Formation energy: theory against experiment

alpha-CsHF2: calculated: DFT-r2SCAN -2.412 eV/atom; r2SCAN+rVV10 -2.456 eV/atom; rev-vdW-DF2 -2.346 eV/atom | expt.: -904.2 kJ/mol, or -2.343 eV/atom (formation enthalpy, 298 K); -903.9 kJ/mol, or -2.342 eV/atom (formation enthalpy, 298.15 K); -923.9 kJ/mol, or -2.394 eV/atom (formation enthalpy, 298.15 K, evaluated thermochemical table); -219.5 kcal/mol, or -2.38 eV/atom (formation enthalpy, 298 K)
KBrO4 (Pnma): calculated: DFT-HSE06 -0.325 eV/atom; DFT-r2SCAN -0.421 eV/atom | expt.: -287 kJ/mol, or -0.496 eV/atom (formation enthalpy, 298 K); -288 kJ/mol, or -0.497 eV per atom (formation enthalpy, at 298 K); -287.9 kJ/mol, or -0.4973 eV/atom (formation enthalpy, 298 K)
SrBr2 (P4/n): calculated: r2SCAN+rVV10 -2.424 eV/atom; DFT-r2SCAN -2.423 eV/atom | expt.: -171.7 kcal/mol, or -2.482 eV/atom (formation enthalpy, 298 K); -718.1 kJ/mol, or -2.481 eV/atom (formation enthalpy, quoted from a thermochemical compilation); -717.6 kJ/mol, or -2.479 eV/atom (formation enthalpy, 298 K); -716 kJ/mol, or -2.47 eV/atom (formation enthalpy, 298 K)
KO3 (I4/mcm): calculated: DFT-PBEsol -0.687 eV/atom; DFT-r2SCAN -0.67 eV/atom; r2SCAN+rVV10 -0.718 eV/atom | expt.: -261 kJ/mol, or -0.676 eV/atom (formation enthalpy, tetragonal); -259.8 kJ/mol, or -0.6732 eV/atom (formation enthalpy, powder); -62.1 kcal/mol, or -0.673 eV/atom (formation enthalpy, 298 K); -260 kJ/mol, or -0.67368 eV/atom (formation enthalpy, 298 K)
FeVO4-I: calculated: DFT-HSE06 -2.142 eV/atom; r2SCAN+U+rVV10 -2.046 eV/atom; r2SCAN+U -2.071 eV/atom | expt.: -277.72 kcal/mol, or -2.0072 eV/atom (formation enthalpy, 298 K)
Cs2CdCl4 (I4/mmm): calculated: DFT (LDA) -1.838 eV/atom | expt.: -1326 kJ/mol, or -1.963 eV/atom (formation enthalpy, powder, 298.1 K, solution calorimetry)
Na5P3O10·6H2O (P-1): calculated: DFT-r2SCAN -1.734 eV/atom; r2SCAN+rVV10 -1.762 eV/atom | expt.: -6194.8 kJ/mol for Na5P3O10(H2O)6, or -1.7835 eV/atom (formation enthalpy, 298.15 K); -1485.7 kcal/mol for Na5P3O10(H2O)6, or -1.7896 eV/atom (formation enthalpy, 298 K)
Cs2CrO4 (Pnma): calculated: DFT (LDA) -2.286 eV/atom; DFT-PBEsol -2.092 eV/atom; PBE0 -1.874 eV/atom | expt.: -341.57 kcal/mol, or -2.116 eV/atom (formation enthalpy, 298 K); -1430 kJ/mol, or -2.12 eV/atom (formation enthalpy, 298 K, thermochemical tables); -341.45 kcal/mol, or -2.1152 eV/atom (formation enthalpy, 298.15 K, solution calorimetry)